Calculated properties

* wolframite-type scandium niobate, +2% biaxial strain in the (001) plane, other dimensions held: rSCAN elastic strain energy 10.89 meV per atom, average in-plane stress (tensile positive) 7.631 GPa
* GeSi7 (P-43m), -1.5% biaxial strain in the (001) plane: Tersoff (force field) elastic strain energy 4.348 meV per atom, average in-plane stress (tensile positive) -2.249 GPa
* GeScBiTe4 (Cmme): PET-OMat-S (machine-learned potential) formation energy per atom -0.4 eV atom⁻¹
* tantalum(V) oxide (Cmmm), started as Cmmm: WC calculated band gap E_g 2.1 eV; vs measured: Ta2O5 (phase not stated): band gap 4.0 eV (n-type)
* Ru (Im-3m), at 4 GPa: EAM (force field) cell volume per atom 13 Å3/atom; vs measured: Ru (P63/mmc) at ambient pressure: volume 13.57 Å³/atom (diffraction)
* Ti4CP2 (P-62m): DFT (PBE) density of states within about 0.4 eV of the Fermi energy 0.649 states/eV per atom
* wurtzite cadmium(II) sulfide (P6_3mc): r2SCAN meta-GGA bulk modulus K 60 GPa; vs measured: bulk modulus 62 GPa (wurtzite, 298 K)
* InSc2N3 (Immm): DFT (PBE) formation energy per atom -1.1 eV atom⁻¹
* Ti8Si5Ge3 (Cm), at 2 GPa: DFT (PBE) calculated band gap E_g 0.0 eV
* AuAg2CuIn (R3m), at 2 GPa: DFT (PBEsol) cell volume per atom 17 Å3/atom
* Hf2ZrSiO8 (Pmm2), on the lattice of Hf2ZrTiO8: DFT (PBE) (remark: doubtful) hole eff. mass (directional harmonic avg.) 2.352 m_0
* NaCl-type cesium fluoride: r2SCAN meta-GGA average ε_∞ 2.275, orientationally averaged refractive index in the long-wavelength limit 1.508, optical birefringence (extraordinary minus ordinary) 0.000; vs measured: electronic permittivity 2.16, refractive index 1.474 (cubic, at 750 nm)
* YGaN2 (Cm), on the lattice of InGaN2: DFT (PBEsol) calculated band gap E_g 1.8 eV
* RuO2 (P42/mnm), +0.5% uniaxial strain along [001]: optB88-vdW lowest zone-center optical phonon frequency (negative if imaginary) 164.4 cm-1
* Ba2ZrTiO6 (Pmm2), -0.75% uniaxial strain along [001]: DFT (PBEsol) cell volume per atom 14 Å3/atom
* HfNbVMoO8 (Pmmm): PET-OMat-S (machine-learned potential) (remark: without LO-TO splitting) top zone-centre optical mode 749 cm-1
* SrMg2Bi2 (P-3m1), +2.4% uniaxial strain along [11-20]: PBE0@PBE calculated minimum direct energy gap 1.603 eV
* Ga2PAs (P3m1), +3% shear strain between [11-20] and [1-100]: PET-OMat-S+D3(BJ) (machine-learned potential) elastic strain energy 2.502 meV per atom, σ_shear 1.264 GPa
* LaTi2SbO6 (Cm): r2SCAN meta-GGA density of states within about 0.2 eV of the Fermi energy 0.106 states/eV per atom
* Li5Fe2V5O12 (C2): r2SCAN meta-GGA maximum local spin moment 3.810 Bohr magnetons
* MnCo2 (Fd-3m): DFT (PBEsol) magnetization M 2.2 Bohr magnetons per atom
* La2ScAlO6 (P4/mmm), at 4 GPa: DFT (PBE) hole eff. mass (directional harmonic avg.) 0.760 m_0
* Al3PAs2 (Imm2), on the lattice of Ga3PAs2: r2SCAN meta-GGA (remark: doubtful) effective mass of electrons 0.32 m_0
* monoclinic HfO2 (P21/c), -1.5% biaxial strain in the (100) plane: DFT (PBEsol) elastic strain energy 6.421 meV per atom, average in-plane stress (tensile positive) -6.100 GPa